Computed values

[LDA] Sn2As2Te5 (#164), +2% isotropic strain within the (0001) plane (remark: doubtful: the gap is so narrow that the bands may be crossed or inverted): calculated band gap = 0.1 eV
[LDA] BaCd2 (#227), at the lattice parameters of BaIn2: calculated band gap = 0.0 eV
[r2SCAN] Ti6Al3C2N (#8): calculated band gap = 0.0 eV
[HSEsol] Hg4CdSe4Te (#44), at the lattice parameters of Hg4ZnSe4Te: calculated band gap = 0.0 eV
[HSE06] Rb2KTcO4 (#82): calculated band gap = 2.3 eV
[HISS] SnZnSeTe (#6): calculated band gap = 0.7 eV
[r2SCAN0+SOC] Ba4SeS2Te (#47), uniaxial [001] strain of +1.5%: calculated band gap = 3.3 eV
[HSE06] MgCdTeS (#6): calculated band gap = 1.9 eV
[r2SCAN+D3(BJ)] scandium phosphate (#14): calculated band gap = 3.7 eV; vs measured: ScPO4 (I41/amd): optical gap = 7.5 eV (powder, exciton peak in VUV luminescence excitation spectrum)
[r2SCAN0] In3GaSe3S (#8), at a pressure of 4 GPa: calculated band gap = 2.2 eV
[HSE06+D3(BJ)] Sn3SeS5 (P3m1), -0.75% biaxial strain in the (0001) plane: calculated band gap = 1.6 eV
[HISS] TaP2 (P-1): calculated band gap = 0.0 eV
[PBEsol] BaSr2Si6 (R-3): calculated band gap = 0.0 eV
[DD-PBE0+SOC] BeMgSi2P4 (#82): calculated band gap = 1.9 eV
[r2SCAN] BeHg2Zn2Te5 (#160): calculated band gap = 0.7 eV
[MS1] Ti3B2 (#127), at the lattice parameters of V3B2: calculated band gap = 0.0 eV